| Compound | Space group | System | experimental value | Functional | Remark | Result |
|---|---|---|---|---|---|---|
| Mn3GaN (manganese gallium nitride) | Pm-3m, No. 221 | - | ordered moment 2.34 μB (cubic, for Mn, 4.2 K) | DFT-PBEsol | - | density of states N(E) averaged over approximately EF ± 0.2 eV 0.709 states/eV per atom; spin polarisation near the Fermi level -30.38 %; maximum local spin moment 0.973 μ_B |
| Li7Cu2N3 | R-3m, No. 166 | - | - | PBE+D3 | without LO-TO splitting | highest optical phonon frequency at Γ 835 cm-1 |
| sphalerite zinc telluride | - | - | electronic permittivity 7.28 (sphalerite), refractive index 2.98 (visible) | DFT-PBEsol | doubtful | average high-frequency dielectric constant 9.059; polarization-averaged long-wavelength refractive index 3.010 |
| YAl3InN5 | Imm2, No. 44 | - | - | DFT-r2SCAN | - | mean atomic volume 10.5 A^3/atom |
| Na5LiF6 | C2/m, No. 12 | -1.5% strain along the [100] axis, no transverse cell relaxation | - | DFT-PBE | - | average electron effective mass 0.59 m_0 |
| WPH | P-6m2, No. 187 | - | - | DFT-PBEsol | - | density of states N(E) averaged over approximately EF ± 0.2 eV 0.276 states/eV per atom |
| Co2Pd | P-3m1, No. 164 | -0.75% axial strain in the [0001] direction | - | DFT-PBE | - | mean atomic volume 12.5 A^3/atom |
| ordered Si0.5Ge2.5N4 | Pm, No. 6 | - | - | PET-OMAD-S (machine-learned potential) | - | mean atomic volume 12.0 A^3/atom |
| SnSSe | P3m1, No. 156 | ordered P3m1 structure with 10% unlike-atom pairs | SnSSe (alloy, P-3m1): band gap 1.59 eV (nanostructure, diffuse reflectance) | r2SCAN+D3(BJ) | - | calculated band gap 0.91 eV |
| TlP (thallium phosphide) | Pm-3m, No. 221 | - | - | SevenNet-0 (machine-learned potential) | - | formation enthalpy 0.60 eV atom⁻¹ |
| SiWO5 | Pm, No. 6 | +1.5% equibiaxial strain in (001), other strain components zero | - | HSE06@PBE | - | calculated minimum direct band gap 4.215 eV |
| Li2TaNbO6 | Pmm2 | - | - | SevenNet-l3i5 (machine-learned potential) | - | mean atomic volume 12.9 A^3/atom |